At the r²SCAN level, TaNb2MoC4 (Cm) shows a formation energy of -0.52 eV/atom.
According to PET-OMat-S (machine-learned potential), TiPdHg₂ (#123) (remark: not the ground state) has a formation energy of -0.03 eV/atom.
In the lab, VPt2 (Immm) shows a formation enthalpy of -111.6 kJ/mol (direct synthesis calorimetry at 1473 K). At the RPA@PBEsol level, MoPt2-type VPt2 (Immm) (remark: doubtful: it includes the strain energy of another functional's geometry) shows a formation energy of -0.59 eV/atom.
According to r²SCAN, Fe2Co2Ni3 (Cmmm) has a formation energy of -0.03 eV/atom.